First-principles data

tetragonal Sn2Cs2Cl3Br3 (P-4m2, tetragonal)
functional: RPBE
computed energy band gap: 0.88 eV
experiment: CsSnCl1.5Br1.5 (alloy, Pm-3m): band gap = 2.26 eV (diffuse reflectance)

Hf2S2SeTe (Cm)
functional: rev-vdW-DF2
DOS within ~0.4 eV of EF: 0.185 states/eV per atom

hexagonal SnO2 (P6222, hexagonal)
functional: TPSS
remark: doubtful: it includes the strain energy of another functional's geometry
ΔE (vs. Fddd phase): 0.710 meV/atom

trigonal Zr2HfS6 (P-3m1, trigonal)
functional: rev-vdW-DF2
lowest zone-center optical phonon frequency (negative if imaginary): 23.00 cm⁻¹

BiScAl2O6 (I-42m), at 8 GPa
functional: DFT (PBE)
computed energy band gap: 2.51 eV

monoclinic Mn2K2Cs4O5 (C2/m, monoclinic)
functional: DFT (r2SCAN)
largest atomic spin magnetic moment: 4.250 μ_B

orthorhombic WHfO5 (Pmma, orthorhombic), under 10 GPa
functional: WC
remark: doubtful: the gap is so narrow that the bands may be crossed or inverted
computed energy band gap: 0.04 eV

monoclinic W2InCuO8 (C2/c, monoclinic), +1.2% biaxial strain parallel to (100)
functional: DFT (PBEsol)
lattice constant a: 9.428 Å
b: 11.77 Å
cell length c: 5.039 Å
mass per unit volume: 8.008 g/cm3
average distance from each atom to its closest neighbor: 1.903 Å
shortest In–X distance (X in the first shell): 2.136 Å
experiment: W2InCuO8 (C2/c): a = 9.658, b = 11.65, c = 4.986 Å (X-ray diffraction, on the paper's own axes)